Calculated properties

Crystal & Symmetry & System & Method & Remark & Result & experimental value \\
\hline
TaAlCSi & R3m, rhombohedral & - & GGA-PBEsol & - & V/N 13.0 Å^3/atom & - \\
stishovite (silicon(IV) oxide) & - & - & r²SCAN & - & V/N 7.8 Å^3/atom & volume = 7.79 Å³/atom (diffraction) \\
Al$_2$PAs & Pmn2$_1$, orthorhombic & neutral interstitial hydrogen atom, 32-atom cell, from the pure elements & PBEsol+D3(BJ) & doubtful: it includes the strain energy of another functional's geometry & formation energy E$_f$ 1.82 eV & - \\
MoTaTeSe$_3$ & - & sheet & GGA-PBEsol & doubtful & vacuum work function 5.44 eV & - \\
Zn$_5$MgO$_6$ & P31m, trigonal & - & MACE-MPA-0 (machine-learned potential) & - & V/N 12.4 Å^3/atom & - \\
CdSbS$_2$Br & C2/m, monoclinic & (010) slab, 3.9 Å film & GGA-PBEsol & - & electron affinity (EA) 3.87 eV & - \\
AuGaS$_3$ & Cc, monoclinic & - & GGA-PBE & - & conduction-band effective mass 0.82 m0 & - \\
Sr4Hf2ZrSnO12 & P2/m & - & GGA-PBE & doubtful & conduction-band effective mass 0.45 m0 & - \\
ferroelectric lithium metaniobate & R3c, rhombohedral & (11$\bar{2}$0) slab, 7.8 Å film & GGA-PBEsol & - & calculated electronic band gap 3.02 eV & bulk LiNbO3 (R3c): optical gap = 3.78 eV (single crystal, indirect, non-reduced crystal, optical absorption) \\
VNbCO & R3m, rhombohedral & (11$\bar{2}$0) slab, 7.6 Å film & GGA-PBEsol & - & average DOS within approximately ±0.2 eV of the Fermi level 0.688 states/eV per atom & - \\
Al$_2$GaInSb$_4$ & Pm, monoclinic & - & HSE06@PBE & - & calculated electronic band gap 0.83 eV & - \\
hexagonal close-packed zirconium & - & - & MEAM (force field) & - & V/N 23.2 Å^3/atom & volume = 23.28 Å³/atom (diffraction) \\
hcp metallic silver & - & (0001) slab, 12.0 Å film & LDA & - & average DOS within approximately ±0.2 eV of the Fermi level 0.295 states/eV per atom & - \\
Ge2STe & Cm & (010) surface, 9.9 Å film & LDA & - & electron affinity (EA) 4.37 eV & - \\
V$_5$TaN$_6$ & P$\bar{6}$2m, hexagonal & - & GGA-PBE & - & average DOS within approximately ±0.4 eV of the Fermi level 0.366 states/eV per atom & - \\
Ga$_5$P$_2$As$_2$Sb & Imm2, orthorhombic & (100) slab, 8.0 Å film & GGA-PBE & - & electron affinity (EA) 4.01 eV & - \\
In$_2$PBr & Pmn2$_1$, orthorhombic & sheet, 2 layers & PBE+D3(BJ) & - & electron affinity (EA) 5.28 eV & - \\
Al$_4$AgCo & R$\bar{3}$m, rhombohedral & - & r²SCAN & doubtful: it includes the strain energy of another functional's geometry & formation energy from the elements -0.13 eV per atom & - \\
Sb$_2$AsPO$_{10}$ & C2, monoclinic & - & SevenNet-l3i5 (machine-learned potential) & - & bulk modulus B$_0$ 80 GPa & - \\
Pb$_2$SeTe & R$\bar{3}$m, rhombohedral & (11$\bar{2}$0) slab, 4.4 Å film & GGA-PBE & doubtful: it includes the strain energy of another functional's geometry & E$_{surf}$ 0.17 J/m2 & - \\
In2PAs & P-4m2 & neutral In interstitial, 32-atom cell & GGA-PBE & - & largest displacement magnitude among host-lattice atoms 0.314 Å & - \\
Cs2HF & R-3m & neutral H vacancy, 28-atom cell & GGA-PBEsol & - & net spin magnetization integrated over the cell 1 Bohr magnetons; maximum site-projected spin moment 0.012 Bohr magnetons & - \\
Zn$_4$Be$_2$TeS$_2$Se$_3$ & Cm, monoclinic & - & GGA-PBE & doubtful & reciprocal of the direction-averaged inverse hole effective mass 0.340 m0 & - \\
PtCoGeSi & Pmn2$_1$, orthorhombic & (100) slab, 7.0 Å film & PW91 & - & vacuum work function 4.61 eV & - \\